Crystal, Symmetry, System, Functional, Remark, Result, measured
orthorhombic ordered In0.5Al0.5As0.5Sb0.5, "Pmm2, orthorhombic", (001) plane strained biaxially by -0.5%, PBE, -, maximum first-shell Al–neighbour separation r_max 2.669 angstrom; perpendicular strain ε_⊥ along the (001) normal 0.503 %, -
orthorhombic CuNi, "Cmmm, orthorhombic", -, LDA, -, average Fermi velocity 3.181 10⁵ m/s, -
LiCu2, P6/mmm, -, PBE+D3(BJ), -, "near-Fermi-level density of states (DOS, window half-width ≈ 0.2 eV) 0.277 states/eV per atom; average Fermi velocity 9.984 10⁵ m/s", -
orthorhombic GeSb2STe3, "Imm2, orthorhombic", -, SevenNet-0 (machine-learned potential), -, lowest optical phonon frequency at Γ (imaginary shown as negative) -128.0 cm^-1, -
rhombohedral SnAl2CaO6, "R-3, rhombohedral", at p = 3 GPa, PBEsol, -, density ρ 4.234 g/cc; avg. NN distance r_NN 1.941 angstrom; average Al-site bond length (3 nearest neighbors) 1.875 angstrom, -
hexagonal scandium(III) nitride (ScN), "P63/mmc, hexagonal", P63/mmc before relaxation, MACE-MPA-0 (machine-learned potential), -, bulk modulus B_0 181 GPa, "ScN (Fm-3m): bulk modulus 221 GPa (powder, synchrotron XRD in a diamond anvil cell to 53.9 GPa)"
orthorhombic ordered Sc0.5Al0.5N, "Pna21, orthorhombic", -, PET-OMat-S (machine-learned potential), -, volume 12.4 Å3/atom, -
SnO, Pmn21, -1% uniaxial strain along [001], revPBE+D3(BJ), doubtful: it relaxed to a cell whose proportions differ from the given one's by over 8%, electron band mass 0.27 m₀, -
BaSnCO, P3m1, -, SevenNet-0 (machine-learned potential), -, volume 20.3 Å3/atom, -
orthorhombic GaSbSe3, "Pnma, orthorhombic", -, PBE+D3(BJ), -, volume 26.6 Å3/atom, -
zinc telluride (ZnTe), -, (111) plane strained biaxially by +1%, HSE06, -, calculated minimum direct energy gap 1.696 eV, unstrained ZnTe (F-43m): band gap 2.26 eV (298 K)
SnCdSe2, -, sheet, r²SCAN+D3(BJ), -, harmonic average of the effective mass of holes over crystal directions 0.671 m₀, -
BAlSb2, P-4m2, -, revPBE+D3(BJ), -, "elastic stiffness c44 54.35 GPa; Poisson's ratio (Hill) 0.243; Vickers hardness H_V from an empirical formula 6.964 GPa; speed of sound (longitudinal, polycrystalline) 5.152 km s⁻¹; polycrystalline shear wave velocity 3.003 km s⁻¹; θ_D^el 349.6 K", -
cubic ordered Sc0.75In0.25N, "Pm-3m, cubic", (001) plane strained biaxially by -2.4%, PBE+D2, -, calculated minimum direct energy gap 0.680 eV, -
rhombohedral AlSc2Y2N5, "R3m, rhombohedral", -, PBEsol, doubtful: the gap is so narrow that the bands may be crossed or inverted, calculated bandgap energy 0.04 eV, -
Ca2AlTaO6, P4/mmm, -, rSCAN, -, enthalpy of formation -3.33 eV/atom, -